Computed values

## YAu4Ga (Cmmm)
PET-OMat-S (machine-learned potential) results
remark: without LO-TO splitting
highest-frequency Γ mode without LO–TO splitting: 208 cm^-1

## MgPd3 (Pmmn), at p = 12 GPa
GGA-PBEsol results
mean density of states in a window of roughly ±0.2 eV centred on EF: 0.728 states/eV per atom

## BaMg2Si2O7 (C2/c), under biaxial strain of +1.5% in the (001) plane
DSH results
calculated minimum direct energy gap: 8.731 eV

## YScGaN3 (Imm2), at p = 10 GPa
GGA-PBEsol results
hole conductivity effective mass (directional harmonic mean): 0.459 m_e

## Ge2N2O (Cmc21)
HSE06 results
unit cell dimension a: 9.351 angstrom
b-axis lattice constant: 5.784 angstrom
cell parameter along the c axis: 5.127 angstrom
theoretical density: 4.533 g/cc
mean nearest-neighbour distance: 1.778 angstrom
shortest center-to-vertex distance in the O coordination polyhedron: 1.751 angstrom
expt.: a = 9.312, b = 5.755, c = 5.105 Å (time-of-flight neutron diffraction, on the paper's own axes)

## LuBiH2O2S2 (Pm)
r²SCAN results
remark: doubtful
hole conductivity effective mass (directional harmonic mean): 0.361 m_e

## TaTi2Se4Te2 (P3m1), +2% biaxial strain in (0001), no Poisson relaxation
r2SCAN+D3(BJ) results
E_strain: 8.980 meV per atom
mean in-plane normal stress in the tension-positive convention: 2.942 GPa

## Mg3BN3 (P4/mmm)
GGA-PBEsol results
C33: 271.4 GPa
C44: 20.89 GPa
Poisson's ratio from the Hill-averaged bulk and shear moduli: 0.313
speed of sound (longitudinal, polycrystalline): 8.228 km s⁻¹
isotropic aggregate VS: 4.292 km s⁻¹
Debye temperature ΘD from the average sound velocity: 649.9 K

## ZrMn2Ga3 (P4/mmm)
GGA-PBEsol results
mean density of states in a window of roughly ±0.4 eV centred on EF: 0.730 states/eV per atom
largest local magnetic moment (spin contribution): 2.527 μ_B

## SiP2O7 (P63/m), -2% biaxial strain in the (0001) plane
revTPSS results
mean atomic volume: 11.4 A^3/atom
expt.: unstrained SiP2O7 (P21/c): volume = 11.01 Å³/atom (diffraction)

## CoPt2Pd5 (I4/mmm)
MACE-MPA-0 (machine-learned potential) results
C44: 91.55 GPa
Poisson's ratio from the Hill-averaged bulk and shear moduli: 0.341
speed of sound (longitudinal, polycrystalline): 4.493 km s⁻¹
isotropic aggregate VS: 2.205 km s⁻¹
Debye temperature ΘD from the average sound velocity: 298.9 K

## CoRh4 (I4/m), lattice parameters set to IrRh4 values
r²SCAN results
C13: 168.6 GPa
C33: 307.7 GPa
C44: 141.7 GPa
largest local magnetic moment (spin contribution): 2.314 μ_B
Poisson's ratio from the Hill-averaged bulk and shear moduli: 0.276
speed of sound (longitudinal, polycrystalline): 5.377 km s⁻¹

## Ga4NPAs2 (Pmm2)
SOGGA11 results
energy relative to the P-4m2 ordering: -6.477 meV per atom

## TlSbF4 (C2)
mTASK results
calculated band gap: 5.83 eV

## FeTi2Si2 (C2/m), under biaxial strain of -3% in the (001) plane
r²SCAN results
remark: doubtful: two programs disagree under PBEsol
extinction coefficient κ (λ = 589 nm): 3.181

## CoNiZnO4 (Imma)
r²SCAN results
mean density of states in a window of roughly ±0.4 eV centred on EF: 0.286 states/eV per atom
degree of spin polarisation around EF: 81.94 %
largest local magnetic moment (spin contribution): 1.004 μ_B

## Cr4FeAl2O (P-3m1)
TASK results
magnetic moment per atom: 1.34 Bohr magnetons per atom

## TaIr (P4/nmm)
r²SCAN results
theoretical density: 18.76 g/cc
mean nearest-neighbour distance: 2.643 angstrom
unit cell dimension a: 3.350 angstrom
cell parameter along the c axis: 5.885 angstrom
Ir-site bond length averaged over the 14 nearest neighbours: 2.971 angstrom

## CdSnBi2 (Fm-3m)
MACE-MPA-0 (machine-learned potential) results
E_f: 0.09 eV per atom

## Ca2BiTaO6 (Fm-3m)
MGGAC results
average electron effective mass: 0.65 m_e

## HfTaV2C4 (C2/m), +1.5% uniaxial strain along [100]
r²SCAN results
E_strain: 3.471 meV per atom
uniaxial tensile stress (negative in compression): 7.351 GPa

## YScSn6 (P4/mmm)
PET-MAD-S 1.6 (machine-learned potential) results
C11: 58.71 GPa
C12: 59.76 GPa
C13: 55.62 GPa
C33: 68.01 GPa
C44: 17.65 GPa

## Zr2I5F (Amm2)
r2SCAN+D3(BJ) results
theoretical density: 4.609 g/cc
mean nearest-neighbour distance: 2.621 angstrom
unit cell dimension a: 6.324 angstrom
b-axis lattice constant: 12.81 angstrom
cell parameter along the c axis: 7.438 angstrom
F-site bond length averaged over the 2 nearest neighbours: 2.141 angstrom

## Ta4Sb2AsP (P-3m1), lattice parameters set to Hf4Sb2AsP values
r²SCAN results
mean density of states in a window of roughly ±0.2 eV centred on EF: 0.596 states/eV per atom
Voigt–Reuss–Hill shear modulus: 34.01 GPa
aggregate Young's modulus Y (VRH): 91.10 GPa
C11: 125.7 GPa
C12: 71.04 GPa
C13: 81.08 GPa

## GaB2N2P (P3m1)
BEEF-vdW results
mean atomic volume: 10.0 A^3/atom

## Co3As (Pm-3n)
r²SCAN results
mean density of states in a window of roughly ±0.2 eV centred on EF: 0.886 states/eV per atom
degree of spin polarisation around EF: -70.55 %
C11: 312.4 GPa
C12: 107.3 GPa
C44: -3.37 GPa
largest local magnetic moment (spin contribution): 1.706 μ_B

## C12H16Cl4N2O6Pt (P-1), at p = 8 GPa
r2SCAN+D3(BJ) results
calculated band gap: 1.54 eV

## ZrVW (Imma), +1.2% uniaxial strain along [001]
PET-MAD-S 1.6 (machine-learned potential) results
E_strain: 1.137 meV per atom
uniaxial tensile stress (negative in compression): 1.764 GPa

## Mg2AgAlTe4 (I-42m)
GGA-PBEsol results
C13: 36.32 GPa
C33: 53.19 GPa
C44: 18.00 GPa
Poisson's ratio from the Hill-averaged bulk and shear moduli: 0.353
speed of sound (longitudinal, polycrystalline): 3.642 km s⁻¹
isotropic aggregate VS: 1.734 km s⁻¹

## WCrNi (Imma), under biaxial strain of +2% in the (010) plane
r²SCAN results
remark: doubtful
E_strain: 12.05 meV per atom

## antiperovskite Ca3SnO (Pm-3m)
HSE06 results
calculated minimum direct energy gap: 0.436 eV

## Zn4SSe2Te (Pmm2)
GGA-PBEsol results
Voigt–Reuss–Hill shear modulus: 28.71 GPa
aggregate Young's modulus Y (VRH): 74.81 GPa
Poisson's ratio from the Hill-averaged bulk and shear moduli: 0.303
speed of sound (longitudinal, polycrystalline): 4.392 km s⁻¹
isotropic aggregate VS: 2.335 km s⁻¹